With RS-DDH, we obtain for Zn$_{2}$PBr in No. 122 (uniaxial strain ε = -1.5% along [001]) a calculated E$_{g}$^dir of 3.046 eV.
With r2SCAN, we obtain for Au$_{2}$CdI$_{4}$ in No. 121 (fixed Ag$_{2}$CdI$_{4}$ cell) a calculated E$_{g}$^dir of 1.231 eV.
With r2SCAN, we obtain for monoclinic Ba$_{2}$BiTaO$_{6}$ (+2% [001] uniaxial strain, lateral dimensions fixed) a calculated E$_{g}$^dir of 2.811 eV. As measured, Ba2BiTaO6 (R-3) has a band gap of 3.2 eV (film, 40 nm, optical absorption).
Calculations on ordered Mg$_{0.75}$Cd$_{0.25}$O in No. 215 (fixed Mg$_{3}$ZnO$_{4}$ cell) with DD-PBE0 yield a calculated E$_{g}$^dir of 4.989 eV.
With PBEsol, we obtain for NaCuInGaTe4 in I-4 a calculated E$_{g}$^dir of 0.374 eV.
With HSE06, we obtain for ordered TiPtGe$_{0.5}$Si$_{0.5}$ in No. 160 a calculated E$_{g}$^dir of 2.019 eV.
With HSE06, we obtain for Ba$_{2}$SiO$_{4}$ in No. 70 a calculated E$_{g}$^dir of 5.776 eV.
Calculations on AuIn$_{5}$S$_{4}$Se$_{4}$ in No. 111 with DD-r2SCANH yield a calculated E$_{g}$^dir of 1.285 eV.